First-principles data

Experiment gives RhAl (Pm-3m) at ambient pressure a melting point of 2333 K (phase-diagram study by thermal analysis). When B2 RhAl in Pm-3m (at 6 GPa) is calculated with r2SCAN, the mean density of states in a window of roughly ±0.2 eV centred on E_F is 0.227 states/eV per atom, the mean Fermi speed is 6.361 10⁵ m/s and the temperature of fusion (T_fus) is 2999 K.

We ran PBEsol on orthorhombic InGaTlSb3 in Imm2 (remark: doubtful) and found that its mean density of states in a window of roughly ±0.2 eV centred on E_F is 0.049 states/eV per atom.